Computed values

Q: What does r2SCAN+rVV10 give for Y2Mn2O7 in Fd-3m?
A: The bulk modulus is 216 GPa.

Task: estimate the r2SCAN result for monoclinic potassium hexachlorostannate.
Answer: bulk modulus 11 GPa
In the lab, K2SnCl6 (Fm-3m) shows a bulk modulus of 14.3 GPa.

Q: What does r2SCAN give for orthorhombic NbIrGe in Pnma, orthorhombic?
A: The bulk modulus is 242 GPa.

Task: estimate the r2SCAN result for tetragonal CaCu2O2 in I4_1/amd, tetragonal.
Answer: bulk modulus 92 GPa

Task: estimate the r2SCAN result for Mg4NiCu in P6222.
Answer: bulk modulus 66 GPa

Q: What does r2SCAN give for TaV2C in C2221?
A: The bulk modulus is 238 GPa.

Q: What does r2SCAN+rVV10 give for tetragonal Mg4Hg11CrS16 in I-42m, tetragonal?
A: The bulk modulus is 59 GPa.

Task: estimate the r2SCAN result for tetragonal Y4As2O in I4/mmm, tetragonal.
Answer: bulk modulus 89 GPa

Task: estimate the r2SCAN+U result for orthorhombic NbV3O8 in Amm2, orthorhombic.
Answer: bulk modulus 201 GPa

Task: estimate the r2SCAN+rVV10 result for ZrTeS in P3m1.
Answer: bulk modulus 31 GPa

Q: What does r2SCAN give for PrY31Ag32 in Im-3m?
A: The bulk modulus is 72 GPa.

Task: estimate the r2SCAN result for orthorhombic ZrTiC in Imma, orthorhombic.
Answer: bulk modulus 137 GPa

Q: What does r2SCAN give for trigonal YTiSbO6 in P312, trigonal?
A: The bulk modulus is 162 GPa.

Q: What does r2SCAN give for trigonal Ca4Sb2O9 in P-3c1, trigonal?
A: The bulk modulus is 121 GPa.

Task: estimate the r2SCAN+rVV10 result for Tb2In3Sn3 in Pmmm.
Answer: bulk modulus 66 GPa

Q: What does r2SCAN+U give for orthorhombic MgMn2O(PO4)2 in Pnma, orthorhombic?
A: The bulk modulus is 74 GPa.

Task: estimate the r2SCAN+U+rVV10 result for triclinic Cu5Cr2O10 in P-1, triclinic.
Answer: bulk modulus 74 GPa

Task: estimate the r2SCAN+rVV10 result for triclinic LiCdBO3 (lithium cadmium borate) in P-1, triclinic.
Answer: bulk modulus 92 GPa

Q: What does r2SCAN give for tetragonal Sc16MnAl47 in I4/mmm, tetragonal?
A: The bulk modulus is 93 GPa.

Q: What does PBEsol give for CsCl-type HfRh?
A: The bulk modulus is 194 GPa.

Task: estimate the r2SCAN result for CeSiO4 in I41/amd.
Answer: bulk modulus 168 GPa
When CeSiO4 (I41/amd) is measured, the bulk modulus is 171 GPa (zircon, powder, 300 K, high-pressure synchrotron XRD).

Task: estimate the r2SCAN result for Hf2Mo3Si4 in P41212.
Answer: bulk modulus 206 GPa

Task: estimate the r2SCAN result for monoclinic IrIn in C2/m, monoclinic.
Answer: bulk modulus 173 GPa

Task: estimate the r2SCAN result for Ra2Mg(PO4)2 in P21/c.
Answer: bulk modulus 72 GPa

Task: estimate the r2SCAN+rVV10 result for rhombohedral YIn2Se4 in R-3m, rhombohedral.
Answer: bulk modulus 32 GPa

Q: What does r2SCAN give for rhombohedral Pu6ZrO12 in R-3, rhombohedral?
A: The bulk modulus is 161 GPa.

Task: estimate the r2SCAN result for MgNi2O3(O2) in Cmcm.
Answer: bulk modulus 82 GPa

Q: What does r2SCAN give for monoclinic Sr3NbO6 in P2_1/c, monoclinic?
A: The bulk modulus is 105 GPa.

Q: What does r2SCAN give for Na4ThMo4O16 in I41/a?
A: The bulk modulus is 45 GPa.

Q: What does r2SCAN+rVV10 give for rhombohedral Bi3SbTe6 in R3m, rhombohedral?
A: The bulk modulus is 30 GPa.

Q: What does r2SCAN+rVV10 give for monoclinic P (phosphorus) in C2/m, monoclinic?
A: The bulk modulus is 9 GPa.
Experimentally, P (A17 orthorhombic, Cmce) has a bulk modulus of 29.8 GPa (300 K, high-pressure powder XRD in diamond anvil cell).

Q: What does r2SCAN give for hexagonal Y4SnN3 in P6_3/mmc, hexagonal?
A: The bulk modulus is 126 GPa.